Simulation summary

- EuLaCo2Ge4 (Immm): PBE+U formation energy -0.49 eV per atom
- lead(II) chloride (PbCl2) (Fm-3m): LDA calculated band gap 3.01 eV [observed: PbCl2 (Pnma): band gap = 4.86 eV (probably a direct gap, at an unstated temperature, from optical spectra, on microcrystals embedded in NaCl)]
- N4NbTiV2 (P3m1), -4.5% equibiaxial strain in (0001): PBEsol strain normal to the (0001) plane 9.200 %
- GeIn2O7Si (Cm): SCAN (remark: doubtful) hole mass (harmonic mean over directions) 1.825 m_e
- MoSi6W2 (C222), +0.5% equibiaxial strain in (001): LDA (remark: doubtful: it includes the strain energy of another functional's geometry) energy relative to the unstrained cell 2.696 meV/atom
- CaCo2P2 (I4/mmm): PET-OMat-S (machine-learned potential) volume 14.2 Å³ per atom
- C2VZr (C2/m): r²SCAN lattice constant a 10.42 Å, lattice constant b 3.152 Å, lattice constant c 5.440 Å, density 6.269 g/cm³, mean distance to the nearest neighbour 2.180 Å, β of the conventional cell 99.69 °
- potassium fluorotitanate (K2TiF6) (P-3m1), +4.5% shear deformation between [11-20] and [1-100]: PBEsol lowest optical phonon at the zone centre (negative if imaginary) 34.02 cm⁻¹, mean electronic relative permittivity 2.331, long-wavelength refractive index (mean over directions) 1.527 [observed: unstrained K2TiF6 (P-3m1): refractive index = 1.475 (at 589 nm)]
- berthierite (FeS4Sb2): r²SCAN (remark: doubtful) lattice constant a 11.31 Å, lattice constant b 3.644 Å, lattice constant c 13.87 Å, density 4.966 g/cm³, mean distance to the nearest neighbour 2.364 Å, shortest distance from S to its first shell of neighbours 2.249 Å [observed: a = 11.385, b = 3.765, c = 14.147 Å (orthorhombic berthierite, Pnma setting, powder XRD, on the paper's own axes), density = 4.64 g/cm³ (berthierite)]
- Cd4Hg2S3Se3 (P-3m1): r²SCAN formation energy -0.45 eV per atom
- O5SbTa (P2/m), (001) plane strained biaxially by +2.4%, remaining dimensions unchanged: r²SCAN (remark: doubtful: it includes the strain energy of another functional's geometry) energy relative to the unstrained cell 45.84 meV/atom
- copper monosulfide (CuS) (P63mc): PET-OMat-S (machine-learned potential) volume 17.6 Å³ per atom [observed: CuS (P63/mmc): volume = 17.01 Å³/atom (diffraction)]
- AgCu6In5 (P3m1), 8 GPa: r²SCAN change in volume -8.363 %
- SnGe7Si2 (R3m): PET-OMat-S (machine-learned potential) (remark: without LO-TO splitting) highest zone-center phonon frequency 380 cm⁻¹
- GeSi2 (Cm), +1.6% uniaxial strain along [010]: GFN1-xTB (tight binding) (remark: doubtful) mean electron effective mass 0.36 electron masses
- Ru4Pt (P-3m1), -3% biaxial strain in the (0001) plane: r²SCAN strain normal to the (0001) plane 2.128 %